First-principles data

Measurements on Ni2FeS4 (Fd-3m) find a volume of 15.14 Å³/atom (diffraction). When Ni2FeS4 (C2/m) is calculated with SevenNet-0 (machine-learned potential) (remark: doubtful: it relaxed to a cell whose proportions differ from the given one's by over 8%), the V/N is 14 A^3/atom.
We ran rVV10 on C2F6O3 (P-1) (under 6 GPa) (remark: without LO-TO splitting) and found that its highest-frequency Γ mode without LO–TO splitting is 1219 cm^-1.